First-principles data

| compound | space group | system | theory | remark | result | measured |
|---|---|---|---|---|---|---|
| HgIn | R-3m, no. 166 | - | DFT (PBE) | - | a-axis lattice constant 3.710 Å; cell parameter along the c axis 13.60 Å; ρ 9.691 g cm⁻³; average nearest-neighbor distance 3.119 Å; minimum interatomic distance 3.119 Å | a = 3.592, c = 13.072 Å (diffraction) |
| Fe2PtNi9 | P4/mmm, no. 123 | - | DFT (PBE) | - | electronic density of states near the Fermi level (within about 0.4 eV) 1.092 states/eV per atom; spin polarization near the Fermi level -54.36 %; maximum site-projected spin moment 2.894 μ_B | - |
| Al2InGaSb4 | P-42m, no. 111 | - | DFT (r2SCAN) | - | ΔEf -0.23 eV atom⁻¹ | - |
| Li2AgCl3(010) surface | Immm, no. 71 | 13.1 Å thick film | DFT (PBE) | - | E_vac − E_VBM 5.46 eV | - |
| SnSe2 (stannic selenide) | Fdd2, no. 43 | - | DFT-LDA | - | directional harmonic mean hole mass ⟨1/mh*⟩⁻¹ 0.285 m_e | - |
| graphite (C) | P63/mmc | neutral H interstitial, 36-atom cell | HSE03 | - | theoretical width of the largest electronic gap close to EF 0.448 eV; theoretical highest occupied to lowest unoccupied eigenvalue gap 0.448 eV; M_tot per cell 1 μ_B; maximum site-projected spin moment 0.097 μ_B | undoped C (graphite, P63/mmc): band gap 0.0 eV (0 K) |
| ε-dititanium nitride(001) surface | - | 7.6 Å thick film | PET-OMat-S (machine-learned potential) | - | surface energy σ 2.55 J m⁻² | - |
| RuIr(11-20) surface | R-3m, no. 166 | 4.1 Å thick film | DFT (PBE) | - | electronic density of states near the Fermi level (within about 0.2 eV) 1.195 states/eV per atom | - |
| ordered In0.5Ga0.5N | P3m1, no. 156 | C_N (next to 4 Ga), +2.4% biaxial strain in the (0001) plane (indexed on the ordered cell), 6.25% C doping | HSEsol | doubtful: differences from other cells or methods may come from unequal k-meshes, smearings or other settings | theoretical width of the largest electronic gap close to EF 1.116 eV | In0.5Ga0.5N (alloy, wurtzite, P63mc): band gap 1.75 eV (film, 295 K, optical absorption) |
| ordered In0.5Ga0.5Se | - | two-dimensional crystal | PBEsol+D3 | - | conduction-band effective mass 0.16 m_e | - |
| r-boron nitride | - | two-dimensional crystal, 3-layer-thick film | HSE06@PBE | doubtful | EA 1.14 eV | BN (cubic, F-43m): electron affinity -0.3 eV |
| Fe2CoNi(110) surface | P4/mmm, no. 123 | 4.1 Å thick film | DFT (PBE) | - | net spin moment 2.06 Bohr magnetons per atom | - |
| Ti4NbN5 | Immm | (001) surface, 7.6 Å film | DFT (PBE) | - | surface energy σ 2.62 J m⁻² | - |
| Ti4C3 | C2/m, no. 12 | neutral v_C (5-fold site), 28-atom simulation cell, +3% equibiaxial strain parallel to (10-10) | DFT (PBEsol) | - | average displacement of first-nearest-neighbor atoms away from the defect site 0.018 Å; maximum host-atom displacement 0.323 Å | - |
| PtSeTe(11-20) surface | P3m1, no. 156 | 7.8 Å thick film | DFT (PBE) | - | electron work function 5.00 eV | - |
| NiAs-type chromium monoantimonide | - | - | SevenNet-0 (machine-learned potential) | - | V/N 20.5 Å3/atom | volume 19.88 Å³/atom (diffraction) |